Task: estimate the B3LYP result for body-centered cubic silver phosphate.
Answer: mean atomic volume 14.5 Å^3/atom
When it is measured, the volume is 13.68 Å³/atom (diffraction).

Task: estimate the DFT (PBE) result for clinopyroxene LiCrGe2O6 (space group P2_1/c).
Answer: mean atomic volume 11.2 Å^3/atom
Measurements on it find a volume of 10.79 Å³/atom (295 K, diffraction).